Computed values

In the lab, BaZnAsF (P4/nmm) shows a bulk modulus of 56 GPa (powder, synchrotron XRD in a diamond anvil cell to 17.5 GPa). According to r²SCAN+rVV10, BaZnAsF in P4/nmm has a bulk modulus B of 58 GPa.